formula & space group & system & measured & method & remark & result \\
\hline
RuPtInSb & Cm & +1.2% biaxial strain in the (001) plane & - & SevenNet-l3i5 (machine-learned potential) & - & strain energy E$_{s}$ 2.341 meV atom⁻¹; mean in-plane stress (negative in compression) 1.601 GPa \\
InGaAl2O6 & R3 & - & - & PW91 & doubtful & directional harmonic mean hole mass ⟨1/m$_{h}$*⟩⁻¹ 1.666 m₀ \\
Zn5S3SeTe & Imm2 & - & - & SCAN & doubtful & directional harmonic mean hole mass ⟨1/m$_{h}$*⟩⁻¹ 0.483 m₀ \\
SnO & Pmn21 & -1% uniaxial strain along [001] & - & PET-OMAD-S+D3(BJ) (machine-learned potential) & doubtful: it relaxed to a cell whose proportions differ from the given one's by over 8% & strain energy E$_{s}$ 0.223 meV atom⁻¹; uniaxial tensile stress (negative in compression) -0.412 GPa \\
hcp elemental magnesium & - & - & volume = 23.24 Å³/atom (diffraction) & SCAN & - & atomic volume 22.5 Å^3/atom \\
ditantalum pentoxide & Cmmm & -2% biaxial strain in the (100) plane & - & DFT (PBEsol) & - & strain energy E$_{s}$ 17.94 meV atom⁻¹; mean in-plane stress (negative in compression) -10.25 GPa \\
Mn$_{3}$Sn & P6$_{3}$/mmc & spins ferromagnetic & - & LDA+SOC & - & magnetic moment 1.10 μB/atom \\
PbSi$_{2}$C$_{2}$Sn & P3m1 & - & - & DFT (PBEsol) & - & density ρ 6.478 g/cc; average nearest-neighbour interatomic distance 2.098 Å; unit-cell parameter a 3.246 Å; lattice parameter c 11.40 Å; mean Pb-site bond distance (CN = 3) 3.172 Å \\